Calculated properties

crystal; space group; system; theory; result; experiment
NiCo₂Fe; P3m1; -; DFT-PBEsol; "lattice constant a 2.458 Å; lattice constant c 8.067 Å; density 9.143 g/cm³; mean distance to the nearest neighbour 2.437 Å; mean distance from Fe to its 12 nearest neighbours 2.476 Å"; -
Ga₂NAs; P3m1; -; DFT-PBEsol; "lattice constant a 3.571 Å; lattice constant c 6.024 Å; density 5.700 g/cm³; mean distance to the nearest neighbour 2.090 Å; mean distance from Ga to its nearest neighbour 2.035 Å"; -
BiSbSeTe₂; -; atomically thin sheet, two layers, parallel, Te over Te; PBE+D3(BJ); "lattice constant a 4.205 Å; mean distance to the nearest neighbour 3.005 Å; height between the outermost atoms 18.11 Å; spacing of the two layers' centres 10.92 Å"; -
vanadium(IV) sulfide (VS₂); -; atomically thin sheet, two layers, turned 180°, S over V; PBE+D3(BJ); "lattice constant a 3.136 Å; mean distance to the nearest neighbour 2.343 Å; height between the outermost atoms 8.841 Å; spacing of the two layers' centres 5.855 Å"; -
HgCdSTe; P3m1; -; DFT (LDA); "lattice constant a 4.321 Å; lattice constant c 7.101 Å; density 6.837 g/cm³; mean distance to the nearest neighbour 2.575 Å; mean distance from Cd to its 4 nearest neighbours 2.672 Å"; -
InS; -; sheet, two layers, turned 180°, S over S; PBE+D3(BJ); "lattice constant a 3.857 Å; mean distance to the nearest neighbour 2.529 Å; height between the outermost atoms 13.99 Å; spacing of the two layers' centres 8.796 Å"; -
VTeSe; -; atomically thin sheet; PBE+D3(BJ); "lattice constant a 3.420 Å; mean distance to the nearest neighbour 2.558 Å; height between the outermost atoms 3.354 Å"; -
TaWS2Se2; Pm; -; r2SCAN+D3(BJ); "lattice constant a 5.747 Å; lattice constant b 3.317 Å; lattice constant c 6.551 Å; density 8.098 g/cm³; mean distance to the nearest neighbour 2.462 Å; β of the conventional cell 105.5 °"; -
SnS2; -; sheet, two layers, turned 180°, S over S; PBE+D3(BJ); "lattice constant a 3.654 Å; mean distance to the nearest neighbour 2.579 Å; height between the outermost atoms 9.581 Å; spacing of the two layers' centres 6.613 Å"; -
CdHg2Zn3Se6; Cm; -; DFT-r2SCAN; "lattice constant a 7.218 Å; lattice constant b 12.50 Å; lattice constant c 7.303 Å; density 6.320 g/cm³; mean distance to the nearest neighbour 2.507 Å; β of the conventional cell 109.3 °"; -
calcium dihydride (CaH₂); Fm3̄m; -; DFT-PBEsol; "lattice constant a 5.363 Å; density 1.812 g/cm³; mean distance to the nearest neighbour 2.322 Å; mean distance from Ca to its 8 nearest neighbours 2.322 Å"; CaH2 (distorted PbCl2 type, Pnma): density 1.9 g/cm³
GeC; -; sheet; rev-vdW-DF2; "lattice constant a 3.229 Å; mean distance to the nearest neighbour 1.864 Å; height between the outermost atoms 0.000 Å"; -
GeSb₂S₄; -; atomically thin sheet, two layers, turned 180°, S over Ge; rev-vdW-DF2; "lattice constant a 3.848 Å; mean distance to the nearest neighbour 2.657 Å; height between the outermost atoms 22.86 Å; spacing of the two layers' centres 12.83 Å"; -
cubic BaSnO3; Pm-3m; -; DFT-PBE; "lattice constant a 4.174 Å; density 6.940 g/cm³; mean distance to the nearest neighbour 2.260 Å; mean distance from Ba to its 12 nearest neighbours 2.952 Å"; a = 4.116 Å (cubic), density 7.24 g/cm³
Ta2SiS2; -; sheet, two layers, parallel, S over Ta; PBE+D3(BJ); "lattice constant a 3.502 Å; mean distance to the nearest neighbour 2.503 Å; height between the outermost atoms 14.67 Å; spacing of the two layers' centres 8.749 Å"; -
nickel monoboride (NiB); Cmcm; -; DFT-PBEsol; "lattice constant a 2.891 Å; lattice constant b 7.310 Å; lattice constant c 2.970 Å; density 7.356 g/cm³; mean distance to the nearest neighbour 1.936 Å; mean distance from B to its 2 nearest neighbours 1.788 Å"; a = 2.925, b = 7.396, c = 2.966 Å (diffraction, on the paper's own axes), density 7.13 g/cm³ (CrB type)